DFT results

* AgMnO2 in P-1, No. 2: PBEsol+SOC largest on-site spin moment 3.434 μ_B, maximum absolute m_orb over all atomic sites 0.007 μ_B
* NbMoS4 in R3m, No. 160, P = 4.5 GPa: DFT-LDA (remark: doubtful: the average over energy may be far from the value at the Fermi level itself, and can even change the other way) average DOS within approximately ±0.2 eV of the Fermi level 0.417 states/eV per atom
* Y4CPb2 in I4/mmm: SevenNet-l3i5 (machine-learned potential) lowest optical-branch frequency at the BZ center (negative for an imaginary mode) 52.30 1/cm
* FeCoSn4 in I422, No. 97: PET-OMat-S (machine-learned potential) average volume per atom 19.0 Å3/atom
* ZrW2TiC4 in C2/m: r²SCAN unit-cell edge length a 10.42 Å, b lattice parameter 3.111 Å, lattice constant c 5.469 Å, density 10.54 g/cc, mean nearest-neighbour distance 2.157 Å, β (conventional cell) 99.68 deg
* Fe2PtPdNi2 in P4/mmm, No. 123: r²SCAN S-wave velocity of the polycrystalline material 2.464 km/s, θD^el 352.9 K
* C5FeO5 in C2/c, at 6 GPa: r2SCAN+D3(BJ) longest O–X distance (X = first-shell neighbor) 1.143 Å, relative change in volume ΔV/V0 -20.84 %
* SrAlB2O6 in R-3, No. 148: MACE-MPA-0 (machine-learned potential) heat of formation -2.75 eV per atom
* PtRu5Al6 in Cmmm, No. 65: r²SCAN heat of formation -0.85 eV per atom
* divanadium carbide (V2C) in P-3m1, No. 164: TPSS (remark: doubtful) average vF 2.143 10⁵ m/s
* Ca2MgRhO6 in R-3, No. 148, using the Sr2MgRhO6 cell parameters: v2-sregTM net magnetic moment μ 0.29 μ_B/atom
* AgInS2 in P3m1: GGA-PBEsol average volume per atom 24.1 Å3/atom [expt.: AgInS2 (R-3m): volume 19.76 Å³/atom (diffraction)]